Simulation summary

tetragonal ZrTa₂Si₂ (zirconium tantalum silicide) in P4/mbm
functional: HSE
volume: 16 Å³ per atom

pyroxene-type BiGaO₃
functional: r2SCAN+D4
volume: 14 Å³ per atom

orthorhombic Mg-La-Y compound MgLaY in Cmcm
functional: PET-MAD-S 1.6 (machine-learned potential)
volume: 31 Å³ per atom

monoclinic ordered HfS₁.₅Se₀.₅ in Pm, -1.5% biaxial strain in the (100) plane
functional: LDA
volume: 21 Å³ per atom

monoclinic antimony telluride (Sb₂Te₃) in C2/m
functional: MACE-MPA-0+D3(BJ) (machine-learned potential)
volume: 32 Å³ per atom
lab value: Sb2Te3 (R-3m): volume = 31.97 Å³/atom (302 K, diffraction)

trigonal GaBNP in P3m1, at 8 GPa
functional: r²SCAN
volume: 11 Å³ per atom

monoclinic Lu2O3 in C2/m
functional: LC-ωPBE
volume: 13 Å³ per atom
lab value: Lu2O3 (I213): volume = 14.02 Å³/atom (diffraction)

orthorhombic Sr₃Al₂SnGe (strontium aluminum tin germanide) in Imm2
functional: HSE
volume: 30 Å³ per atom